First-principles data

Compound  Space group  Functional  Volume per atom [Å³ per atom]  lab value
C15 TaV2  Fd-3m  DFT (r2SCAN)  14.9  volume 15.29 Å³/atom (diffraction)